Sr4As2HBr (R-3m)
functional: rev-vdW-DF2
formation enthalpy: -1.3 eV/atom

monoclinic BaPtAs2O8 (No. 12)
functional: LDA
remark: doubtful: it includes the strain energy of another functional's geometry
formation enthalpy: -1.7 eV/atom

trigonal K2BaO2 (No. 164)
functional: LDA
remark: doubtful: it includes the strain energy of another functional's geometry
formation enthalpy: -1.8 eV/atom

tetragonal Ga2SSe2 (No. 109)
functional: LDA
formation enthalpy: -0.6 eV/atom

tetragonal AgGaSnO4 (No. 82)
functional: SevenNet-0 (machine-learned potential)
formation enthalpy: -1.3 eV/atom

trigonal AgTlGeF6 (No. 149)
functional: GGA-PBEsol
formation enthalpy: -2.0 eV/atom

cubic FeNi2Ge (No. 225)
functional: optB88-vdW
remark: doubtful: it includes the strain energy of another functional's geometry
formation enthalpy: -0.1 eV/atom
measured: FeNi2Ge (alloy, Pm-3m): formation enthalpy = -103.2 kJ/mol (high-temperature direct reaction calorimetry)

rhombohedral Sr2Pd3Ge (No. 166)
functional: SevenNet-l3i5 (machine-learned potential)
formation enthalpy: -0.7 eV/atom

monoclinic SnPbMg2SeTe3 (No. 6)
functional: SevenNet-l3i5 (machine-learned potential)
formation enthalpy: -0.6 eV/atom

orthorhombic MgCrO4 (No. 63)
functional: r²SCAN
formation enthalpy: -2.3 eV/atom
measured: MgCrO4 (phase not stated): formation enthalpy = -321.1 kcal/mol (298 K)

rhombohedral CdSnN2 (No. 166)
functional: LDA
formation enthalpy: -0.1 eV/atom

cubic ordered KBaAs0.75P0.25 (No. 215)
functional: MACE-MPA-0 (machine-learned potential)
formation enthalpy: -0.7 eV/atom